Calculated properties

Mg2CrAsSe (space group P4/nmm); r2SCAN+rVV10; largest local moment: 3.32 μ_B; magnetization: 0.00 T; E(lowest non-FM order) − E(FM): -444 meV per magnetic atom
SrCa4La2Hg (space group P4/mmm); r2SCAN meta-GGA; largest local moment: 0.37 μ_B; magnetization: 0.09 T; absolute value of the spin polarization at EF: 22 %; E(lowest non-FM order) − E(FM): 10 meV per magnetic atom
Ba2TiReO6 (space group Fm-3m); r2SCAN meta-GGA; largest local moment: 1.18 μ_B; magnetization: 0.00 T; E(lowest non-FM order) − E(FM): -182.7 meV per magnetic atom
Mn5Co3N (space group P4/mmm); r2SCAN meta-GGA; largest local moment: 3.14 μ_B; magnetization: 1.49 T; absolute value of the spin polarization at EF: 67 %; E(lowest non-FM order) − E(FM): -47 meV per magnetic atom
FrNiO (space group Cmcm); r2SCAN meta-GGA; largest local moment: 0.63 μ_B; magnetization: 0.00 T; E(lowest non-FM order) − E(FM): -12 meV per magnetic atom
YFe4Ge2 (space group Pnnm); DFT (PBE); largest local moment: 2.01 μ_B; magnetization: 0.00 T; absolute value of the spin polarization at EF: 0.0 %; E(lowest non-FM order) − E(FM): -59 meV per magnetic atom; vs lab value: ordered moment 0.63 μB (polycrystal, for Fe, 1.5 K, neutron powder diffraction)
Ca2Co11Ni6 (space group R-3m); r2SCAN meta-GGA; largest local moment: 2.00 μ_B; magnetization: 1.12 T; absolute value of the spin polarization at EF: 68 %; E(lowest non-FM order) − E(FM): 79 meV per magnetic atom
MnSc2GaO6 (space group R3m); r2SCAN meta-GGA; largest local moment: 3.06 μ_B; magnetization: 0.00 T